Crystal	Symmetry	Case	observed	Functional	Remark	Result
monoclinic SnNbZrS₆	Cm, monoclinic	-	-	HSE06+D3(BJ)	-	calculated band gap 0.00 eV
orthorhombic Na₂FeC₅N₆H₄O₃	Pnnm, orthorhombic	-3% biaxial strain in the (001) plane, other dimensions held	-	HSE06	-	electron effective mass 8.87 m_e
trigonal Bi₂UO₆	P3̄m1, trigonal	+2% biaxial strain in the (0001) plane	-	mTASK	-	calculated band gap 1.86 eV
tetragonal InRh₆V	P4/mmm, tetragonal	-	-	LDA	-	density of states within about 0.2 eV of the Fermi level 1.023 states/eV per atom
tetragonal Al₅ScLu₄	P4/mmm, tetragonal	-	-	PET-OMat-S (machine-learned potential)	without LO-TO splitting	highest zone-center phonon 264 cm-1
orthorhombic Al₂TiO₅ (aluminum titanate)	Pnnm, orthorhombic	at 20 GPa	-	MS2	-	electron effective mass 1.93 m_e
MgPSe3	R-3	-	a = 6.4 Å	r2SCAN+D3(BJ)	-	lattice constant a 6.373 Å; lattice constant c 20.15 Å; density 4.107 g/cm³; mean distance to the nearest neighbour 2.298 Å
trigonal Ga₂AlIn₃N₃Sb₃	P31m, trigonal	-	-	PBEsol	-	volume 21.4 Å³/atom
trigonal InGeO₃	P3̄1m, trigonal	-	-	r2SCAN	-	bulk modulus 115 GPa
rocksalt indium monotelluride	-	+1% uniaxial strain along [110]	-	r2SCAN	-	reflectance at 589 nm 44.19 %; refractive index at 589 nm 4.352; extinction coefficient at 589 nm 1.596; refractive index at 193 nm 1.244; extinction coefficient at 193 nm 1.419
monoclinic Sn₂GeZnSe₄	Pm, monoclinic	-	-	r2SCAN+rVV10	-	lattice constant a 4.800 Å; lattice constant b 3.966 Å; lattice constant c 11.07 Å; density 5.457 g/cm³; mean distance to the nearest neighbour 2.554 Å; β of the conventional cell 93.38 °
VCoGe	Pnma	+1% biaxial strain in the (100) plane	-	r2SCAN	-	density of states within about 0.4 eV of the Fermi level 0.825 states/eV per atom; energy relative to the unstrained cell 2.748 meV/atom; mean in-plane stress, positive in tension 3.519 GPa
V2TiS4Se2	P3m1	-	-	r2SCAN+rVV10	-	magnetic moment 0.22 μB/atom
tetragonal Sn₂InLu	P4/nmm, tetragonal	+1.5% shear strain between [110] and [001]	-	HSEsol	-	calculated band gap 0.00 eV
tetragonal Ir₈Si	I4/mmm, tetragonal	-	-	MACE-MPA-0 (machine-learned potential)	-	elastic constant C44 171.0 GPa; Poisson's ratio (Hill average) 0.344; longitudinal speed of sound in a polycrystal 5.262 km/s; transverse speed of sound in a polycrystal 2.566 km/s; elastic Debye temperature 354.2 K
Mg3STe2	Imm2	-	-	LAK	-	calculated smallest direct gap 2.862 eV
tetragonal Sn₆Pd	P4/mmm, tetragonal	-	-	TPSS	doubtful	density of states within about 0.2 eV of the Fermi level 0.400 states/eV per atom
trigonal Zr₃S₄Te₂	P3m1, trigonal	-	-	rev-vdW-DF2	-	density of states within about 0.2 eV of the Fermi level 0.272 states/eV per atom
monoclinic CsPF₄	C2, monoclinic	-	-	DD-r2SCANH	-	calculated band gap 8.82 eV
GaAlNBi	P3m1	-	-	r2SCAN	-	density of states within about 0.2 eV of the Fermi level 0.254 states/eV per atom
triclinic C₆F₈O₄	P1̄, triclinic	-1.5% uniaxial strain along [100]	-	rVV10	-	volume 11.8 Å³/atom
orthorhombic Al₈Ni₂Nb	Immm, orthorhombic	+1.5% biaxial strain in the (100) plane	-	HSE06	-	calculated band gap 0.00 eV
hexagonal CdTe (cadmium telluride)	P6₄22, hexagonal	-	CdTe (F-43m): volume = 34.01 Å³/atom (diffraction)	SevenNet-l3i5 (machine-learned potential)	-	volume 32.4 Å³/atom
orthorhombic B₆NP₅	Pmm2, orthorhombic	-	-	r2SCAN+D4	-	hole mass (harmonic mean over directions) 0.281 m_e; median energy of the optical transitions 6.699 eV
rhombohedral Pb₅MgSe₆	R32, rhombohedral	-	-	MACE-MPA-0 (machine-learned potential)	without LO-TO splitting	highest zone-center phonon 197 cm-1
rhombohedral ordered Sn₀.₅Ge₀.₅Bi₂Se₄	R3m, rhombohedral	-	-	r2SCAN	-	formation energy -0.30 eV/atom
ZrMn4In	F-43m	spins up-up-down-down	-	PBEsol	-	magnetic moment 0.00 μB/atom
NpN	Fm-3m	-	-	PBEsol	-	elastic Debye temperature 334.7 K
Fe5Co2Ni	I4/mmm	+2% biaxial strain in the (001) plane, other dimensions held	-	r2SCAN	-	magnetic moment 2.38 μB/atom
trigonal Al₂Pt₂LaAg	P3̄m1, trigonal	-	-	PET-MAD-S 1.6 (machine-learned potential)	without LO-TO splitting	highest zone-center phonon 288 cm-1
tetragonal Ga₅NiSc	P4/mmm, tetragonal	-	-	HSE06	-	volume 16.1 Å³/atom
trigonal Y₂BaSe₃	P3̄m1, trigonal	P3m1 order with 33% unlike pairs	-	r2SCAN	-	density 5.610 g/cm³; mean distance to the nearest neighbour 2.961 Å